DFT results

Crystal & Symmetry & Theory & Volume [Å³ per atom] & experimental value \\
\hline
CuCrO2 & R-3m & r2SCAN+rVV10 & 10.7 & volume 10.91 Å³/atom (diffraction) \\
alpha-P4S3 & Pnma & optB88-vdW & 24.7 & volume 24.29 Å³/atom (diffraction) \\